First-principles data

PBE0 gives PdAg2F6 (space group P-31m) a calculated E$_{gap}$ of 3.0 eV. MS-B86bl predicts that YNbO$_{4}$ (yttrium niobate) (space group P2/c) (lattice parameters set to InNbO$_{4}$ values) has a calculated E$_{gap}$ of 3.8 eV. In experiments on unstrained YNbO4 (monoclinic fergusonite, C2/c), the band gap is 4.56 eV (powder, 300 K, diffuse reflectance). HSE06 gives Cs$_{3}$Li$_{3}$Bi$_{2}$ (space group R$\bar{3}$m) a calculated E$_{gap}$ of 1.2 eV. HSE06+D3(BJ) gives N$_{2}$S$_{3}$O (space group Cc) (P = 4 GPa) a calculated E$_{gap}$ of 2.9 eV.